DFT results

At the r2SCAN level, CaIn₂O₄ (space group Fd-3m) shows a mean electron effective mass of 0.31 electron masses.
According to PET-OMat-S (machine-learned potential), CdAsP (space group C2) has a lowest optical phonon at the zone centre (negative if imaginary) of 50.29 cm⁻¹.
According to PBEsol, Hg₂SnSiP₄ (space group Fmm2) has a volume of 22.9 Å³ per atom.
According to PET-MAD-S 1.6 (machine-learned potential), NbRu4Ge3 (space group Pmmm) has a formation energy of -0.23 eV per atom.
According to PET-OMat-S (machine-learned potential), Ta3Ti2W3 (space group Immm) has a lowest optical phonon at the zone centre (negative if imaginary) of 67.73 cm⁻¹.
According to EAM (force field), CoNiCu₃ (space group Fmm2) (chemically ordered, Fmm2) has a transverse speed of sound in a polycrystal of 2.595 km/s and an elastic Debye temperature of 382.4 K.
According to PBEsol, Rb₂Pb₃Te₅ (space group C2/m) has a formation energy of -0.46 eV per atom.
At the MACE-MPA-0 (machine-learned potential) level, Co₃Rh₅ (space group P4/mmm) shows a formation energy of 0.06 eV per atom.
At the r2SCAN level, B₅AlN₄As₂ (space group R3) shows a density of 4.135 g/cm³, a mean distance to the nearest neighbour of 1.643 Å, a lattice constant a of 5.045 Å, a lattice constant c of 15.68 Å and a mean distance from the As site to its first shell of neighbours of 2.043 Å.
At the vdW-DF-cx level, ZrIr₆Al (space group P4/mmm) (ε_[001] = -1%, uniaxial) shows a density of states within about 0.2 eV of the Fermi level of 0.845 states/eV per atom.
According to LDA, ordered Mg₀.₅Hg₀.₅Se (space group P-6m2) has a density of states within about 0.2 eV of the Fermi level of 0.095 states/eV per atom.
According to TASK, Mg₂Co₂Si (space group P4/mbm) has a density of states within about 0.2 eV of the Fermi level of 0.623 states/eV per atom.
At the PBEsol level, Hf3Mn5Zn2 (space group Amm2) (remark: doubtful) shows a formation energy of -0.03 eV per atom.
At the r²SCAN+D3(BJ) level, C₆H₁₁F₆N₂P (space group P2₁/c) (pressurized to 2 GPa) shows a calculated smallest direct gap of 5.129 eV.
At the r2SCAN level, BaNpO₃ (space group Pm-3m) (remark: doubtful) shows a bulk modulus of 134 GPa.
According to PBEsol+D3(BJ), K₂CaPbCl₆ (space group Fm-3m) has a calculated band gap of 4.16 eV.
At the LDA+SOC level, MnGaGe (space group P4/nmm) (under biaxial strain of +2.4% in the (001) plane) shows a net magnetic moment of 0.50 μB per atom. In experiments on unstrained MnGaGe (P4/nmm), the saturation moment per atom is 0.5533 μB (4.2 K, saturation magnetization).
According to PET-OMAD-S (machine-learned potential), Cs2LiLaI6 (space group Fm-3m) has a volume of 42.7 Å³ per atom.
According to LDA, Hf3WO8 (space group P-4m2) has a density of states within about 0.4 eV of the Fermi level of 0.322 states/eV per atom.
According to HSE06, Sc4Ag2LiAl (space group R-3m) has a density of states within about 0.2 eV of the Fermi level of 0.640 states/eV per atom, a Poisson's ratio (Hill average) of 0.268, a longitudinal speed of sound in a polycrystal of 5.258 km/s, a transverse speed of sound in a polycrystal of 2.960 km/s and an elastic Debye temperature of 360.1 K.
According to PET-OMat-S (machine-learned potential), NbMoF6 (space group Fm-3m) (remark: without LO-TO splitting) has a highest zone-center phonon frequency of 497 cm⁻¹.
At the SevenNet-0 (machine-learned potential) level, MoCu₃RuNi₃ (space group Aem2) shows a volume of 12.3 Å³ per atom.
According to vdW-DF2, YNi4GaAl2 (space group R-3m) has a volume of 15.5 Å³ per atom.
At the BEEF-vdW level, Fe₄PtPd (space group F-43m) (remark: doubtful: it includes the strain energy of another functional's geometry) shows a formation energy of -0.03 eV per atom.